Computed values

crystal	symmetry	case	lab value	functional	remark	result
La2PtAuAl6	Cm	-	-	MACE-MPA-0 (machine-learned potential)	-	formation energy -0.8 eV/atom
GaSe	C2/m	sheet, 3 layers	GaSe (P-6m2): ionisation energy = 5.4 eV (ultraviolet photoemission in ultrahigh vacuum)	rev-vdW-DF2	-	ionization energy 5.2 eV
FeB-type MnB	Pnma	(001) surface, 4.1 Å film	-	PBE	doubtful	surface energy 3.0 J/m2
Ni3 Sn4(001)	C2/m, No. 12	5.1 Å thin film	-	LDA	doubtful: it includes the strain energy of another functional's geometry	surface energy 1.1 J/m2
Al3 As6 Ga1 In2	C2/m, No. 12	V_Al^{0} defect (site 2 of 2), simulation box of 36 atoms	-	PBE+D4	-	density of states within about 0.4 eV of the Fermi level 0.271 states/eV per atom
H3 La4 N3	P2/m, No. 10	-	-	PET-MAD-S 1.6 (machine-learned potential)	-	bulk modulus 74 GPa
Fe2CoNi	Cmcm	(001) surface, 6.2 Å film	-	PBE	-	density of states within about 0.2 eV of the Fermi level 0.879 states/eV per atom; spin polarisation near the Fermi level -59.59 %; largest spin moment on one atom 2.917 μB
ordered W0.75Mo0.25STe0.25Se0.75	Pm, No. 6	-	-	rev-vdW-DF2	-	hole mass (harmonic mean over directions) 0.942 m_e; energy of mixing from W3MoS4Se4 and W3MoS4Te4 in the Pm structure 7.948 meV/atom
MoReS4	Cm	sheet, 1 layer	-	PBE	-	density of states within about 0.2 eV of the Fermi level 0.499 states/eV per atom
SrGe2	P-3m1	(11-20) surface, 12.5 Å film	-	PBE	-	surface energy 0.6 J/m2
Bi7SbTe12	R3m	-	-	LDA	-	energy of mixing from Bi2Te3 and Sb2Te3 in the R-3m structure 0.787 meV/atom
As1 In3 P1 Sb1	Cm, No. 8	-	-	r²SCAN	-	lattice constant a 14.51 Å; lattice constant b 4.376 Å; lattice constant c 6.180 Å; β of the conventional cell 115.2 °
C1 Hf3 N2	P2_1/m, No. 11	C_i^{0} defect, relative to the pure elements, supercell of 24 atoms	-	MACE-MPA-0 (machine-learned potential)	-	formation energy 4.2 eV
Cs2O	R-3m	(11-20) surface, 4.3 Å film	-	PBE	-	mean distance to the nearest neighbour 2.668 Å; distance between the film's outermost nuclei 2.725 Å; shortest distance between two atoms 2.668 Å
Pt3 S2 Se4	P-3m1, No. 164	-	-	optB88-vdW	-	density of states within about 0.4 eV of the Fermi level 0.211 states/eV per atom
Al2 Cu2 Pt1	C2/m, No. 12	-	-	PBE	-	lattice constant a 8.064 Å; lattice constant b 3.815 Å; lattice constant c 5.870 Å; density 9.123 g/cm³; mean distance to the nearest neighbour 2.572 Å; β of the conventional cell 130.7 °
alpha-PbO2-type germanium dioxide(100)	Pbcn, No. 60	8.6 Å thin film	-	LAK	-	ionization energy 8.8 eV
ordered Ge0.25Si0.75	C2/m, No. 12	-	-	PET-MAD-S 1.6 (machine-learned potential)	-	volume 21 Å³/atom
ordered Au2PbAs0.5PSb0.5	Cm, No. 8	-	-	PET-MAD-S 1.6 (machine-learned potential)	-	formation energy 0.0 eV/atom
Pb3SnGe2P6	P31m	-	-	r2SCAN+D3(BJ)	doubtful	hole mass (harmonic mean over directions) 0.433 m_e
S3 Se1 Te2 Zn6	Pmm2, No. 25	-	-	Stillinger-Weber (force field)	-	volume 23 Å³/atom
Na4MoWO8	F-43m	-	-	LAK	-	calculated band gap 4.9 eV
Sn2S3Se	Cm	sheet, 2 layers	-	r2SCAN+D3(BJ)	doubtful	mean electron effective mass 0.38 m_e
Sc2 Se2 Te1	-	Bi_Te defect in a sheet, 1 in every 7 substituted	-	vdW-DF-cx	-	work function 5.8 eV
ordered GaAs0.2Sb0.8	Cm, No. 8	-	-	r²SCAN	-	volume 28 Å³/atom
lithium nitride hydride	I4_1/a, No. 88	Si_N defect, 1 in every 10 substituted	-	PBEsol	-	net spin moment of the cell 1 μB; largest spin moment on one atom 0.210 μB
Bi1 O2 S1 Sc1	P-6m2, No. 187	Sc_Bi^{0} defect, simulation box of 30 atoms	-	HSE06	-	calculated widest gap near the Fermi level 2.618 eV; calculated gap between filled and empty levels 2.618 eV
Pt1 Rh1(10-10)	R-3m, No. 166	3.9 Å thin film	-	PBEsol	-	surface energy 2.4 J/m2
ordered In0.5Ga0.5Bi	P3m1, No. 156	-	-	PBE	-	volume 37 Å³/atom
C4 Ca1 Mg1	Cm, No. 8	V_C^{0} defect (site 4 of 4), simulation box of 24 atoms	-	PBE	doubtful	largest spin moment on one atom 0.465 μB
Al2PAs	Cm	-	-	PBE	-	shortest distance between two atoms 2.379 Å
La2O2Te	I4/mmm	-	volume = 22.13 Å³/atom (diffraction)	PBEsol	-	volume 22 Å³/atom